Simulation summary

When Mg2Be2ZnTe5 (space group R3m) (at 0.5 GPa) is calculated with MACE-MPA-0 (machine-learned potential), the average volume per atom is 22.5 A^3/atom.
We ran PET-OMat-S (machine-learned potential) on Fe<sub>8</sub>CoNi (space group P3m1) and found that its formation energy from the elements is 0.05 eV atom⁻¹.
When PuRuB<sub>4</sub> (space group Cmmm) (+2% uniaxial strain along [010]) is calculated with HSE06 (remark: not the ground state), the magnetization M is 0.84 μ_B/atom.
When tetragonal SrWO<sub>4</sub> (-3.6% biaxial strain in the (110) plane) is calculated with LMBJ, the calculated energy band gap is 5.53 eV.
When HfPd<sub>8</sub> (space group I4/mmm) is calculated with HSE06, the N(E) within ~0.2 eV of E<sub>F</sub> is 0.604 states/eV per atom.
When ordered Mg<sub>0.375</sub>Hg<sub>0.125</sub>Zn<sub>0.5</sub>Se (space group P3m1) is calculated with HSE06, the calculated minimum direct band gap is 1.542 eV.
When W<sub>2</sub>VSe<sub>4</sub>Te<sub>2</sub> (space group P3m1) is calculated with r2SCAN+rVV10, the N(E) within ~0.2 eV of E<sub>F</sub> is 0.079 states/eV per atom, the spin polarization P close to the Fermi level is -84.22 % and the highest spin magnetic moment among all atomic sites is 1.103 μB.
We ran PBEsol+DMFT on NiCu<sub>4</sub>Al<sub>2</sub> (space group R-3m) and found that its maximum dynamically screened moment of a d shell in the paramagnetic state is 0.039 μB, its largest instantaneous d-shell magnetic moment is 0.943 μB and its quasiparticle mass enhancement 1/Z is 1.067.
We ran M06-SX on ordered Cs<sub>0.25</sub>K<sub>0.25</sub>Na<sub>0.5</sub>CdP (space group I4mm) (on the lattice of CsKNa2Mg4P4) and found that its calculated energy band gap is 0.93 eV.
We ran Tersoff (force field) on Si and found that its average volume per atom is 20.0 A^3/atom. When it is measured, the volume is 20.02 Å³/atom (diffraction).
When VMoN<sub>2</sub> (space group Pmma) is calculated with MACE-MPA-0 (machine-learned potential), the average volume per atom is 9.5 A^3/atom.
We ran r2SCAN on SrSiO3 (space group Pm-3m) (-1% biaxial strain in the (001) plane) and found that its m<sub>e</sub>* is 0.34 m0.